CaRuN (P42/mmc) by HISS → mean atomic volume 15.4 Å^3/atom
Sc2NiGa3 (P3m1) by DFT-r2SCAN → mean atomic volume 17.0 Å^3/atom
TaWSe3S (Pm) by HSE06+D3(BJ) → mean atomic volume 18.9 Å^3/atom
wurtzite ZnSe (P63mc), +2% uniaxial strain along [1-100] by Stillinger-Weber (force field) → mean atomic volume 22.9 Å^3/atom [observed: unstrained ZnSe (P63mc): volume 22.39 Å³/atom (diffraction)]
Ba4MgTe5 (R-3m) by mBEEF → mean atomic volume 40.4 Å^3/atom
AcKSe2 (R-3m), -1% biaxial strain in the (0001) plane by PET-MAD-S 1.6 (machine-learned potential) → mean atomic volume 33.5 Å^3/atom
PdSnTe4 (C2/m) by HSE06+D3(BJ) → mean atomic volume 26.5 Å^3/atom
InCu2PSe4 (I-42m) by WC → mean atomic volume 23.5 Å^3/atom